First-principles data

In3AgNi in P3m1, no. 156, +0.5% isotropic strain within the (10-10) plane | DFT (PBE) | unit-cell parameter c: 5.573 angstrom | ρ: 8.139 g/cm^3 | ⟨dNN⟩: 2.748 angstrom | shortest Ni–neighbor distance in the first coordination shell: 2.709 angstrom | first-shell Ni bond distance (max.): 3.129 angstrom | ε⊥ (normal to the (10-10) plane): -0.479 %
Sn2SSe in P4/mmm, no. 123, uniaxial [100] strain of -1.6% | DFT (PBE) | unit-cell parameter c: 5.960 angstrom | ρ: 5.508 g/cm^3 | ⟨dNN⟩: 2.969 angstrom | shortest Sn–neighbor distance in the first coordination shell: 2.969 angstrom | first-shell Sn bond distance (max.): 2.980 angstrom | strain averaged over the two transverse directions: 0.524 %
InSc6N7 in R-3m, no. 166, uniaxial [11-20] strain of +1.5% | DFT (PBE) | unit-cell parameter c: 54.80 angstrom | ρ: 4.829 g/cm^3 | ⟨dNN⟩: 2.256 angstrom | shortest Sc–neighbor distance in the first coordination shell: 2.237 angstrom | first-shell Sc bond distance (max.): 2.290 angstrom | strain averaged over the two transverse directions: -0.290 %
Cu2Sb3Sn in Amm2, no. 38, at 1.5 GPa | DFT (r2SCAN) | unit-cell parameter c: 15.84 angstrom | ⟨dNN⟩: 2.673 angstrom
phenacite-type Ge3N4, uniaxial [1-100] strain of +1.2% | DFT (PBEsol) | unit-cell parameter c: 3.078 angstrom | ρ: 5.235 g/cm^3 | ⟨dNN⟩: 1.838 angstrom | shortest Ge–neighbor distance in the first coordination shell: 1.836 angstrom | first-shell Ge bond distance (max.): 1.856 angstrom | strain averaged over the two transverse directions: -0.354 %; vs observed: unstrained Ge3N4 (P63/m): a = 8.038, c = 3.074 Å (powder); unstrained Ge3N4 (phase not stated): density 5.25 g/cm³ (300 K)
Al3RhRu5Ti3 in P4mm, no. 99, uniaxial [100] strain of +1.5% | DFT (PBE) | unit-cell parameter c: 18.05 angstrom | ρ: 8.099 g/cm^3 | ⟨dNN⟩: 2.615 angstrom | shortest Ti–neighbor distance in the first coordination shell: 2.592 angstrom | first-shell Ti bond distance (max.): 3.117 angstrom | strain averaged over the two transverse directions: -0.386 %
Sn4PbSe5 in I4/mmm, no. 139, uniaxial [100] strain of +1.5% | DFT (PBEsol) | unit-cell parameter c: 29.89 angstrom | ρ: 6.670 g/cm^3 | first-shell Se bond distance (max.): 3.047 angstrom | strain averaged over the two transverse directions: -0.540 %
Sr2IrVO6 in I4/m, +3% biaxial strain in the (110) plane | DFT (r2SCAN) | unit-cell parameter c: 8.085 angstrom | ρ: 6.969 g/cm^3 | ⟨dNN⟩: 2.053 angstrom | shortest Ir–neighbor distance in the first coordination shell: 1.997 angstrom | first-shell Ir bond distance (max.): 2.079 angstrom | ε⊥ (normal to the (110) plane): -2.194 %
Mn6ZnSnC2 in P4/mmm, +1.2% uniaxial strain along [100] | DFT (PBEsol) | unit-cell parameter c: 7.620 angstrom | ρ: 7.969 g/cm^3 | ⟨dNN⟩: 2.065 angstrom | shortest C–neighbor distance in the first coordination shell: 1.893 angstrom | first-shell C bond distance (max.): 1.932 angstrom | strain averaged over the two transverse directions: -0.246 %
GaAl4P2Sb3 in R3m, -1.5% biaxial strain in the (10-10) plane | DFT (PBEsol) | unit-cell parameter c: 50.25 angstrom | ρ: 4.032 g/cm^3 | ⟨dNN⟩: 2.478 angstrom | shortest P–neighbor distance in the first coordination shell: 2.355 angstrom | first-shell P bond distance (max.): 2.491 angstrom | ε⊥ (normal to the (10-10) plane): 1.060 %
Al7Mo6 in R-3m, no. 166, uniaxial [11-20] strain of +1.6% | DFT (PBEsol) | unit-cell parameter c: 26.22 angstrom | ρ: 6.602 g/cm^3 | ⟨dNN⟩: 2.532 angstrom | shortest Al–neighbor distance in the first coordination shell: 2.473 angstrom | first-shell Al bond distance (max.): 2.991 angstrom | strain averaged over the two transverse directions: -0.353 %
Sn2InPd in P-3m1, no. 164, +2.4% isotropic strain within the (10-10) plane | DFT (PBEsol) | unit-cell parameter c: 5.552 angstrom | ρ: 7.939 g/cm^3 | ⟨dNN⟩: 2.763 angstrom | shortest Pd–neighbor distance in the first coordination shell: 2.759 angstrom | first-shell Pd bond distance (max.): 2.793 angstrom | ε⊥ (normal to the (10-10) plane): -2.689 %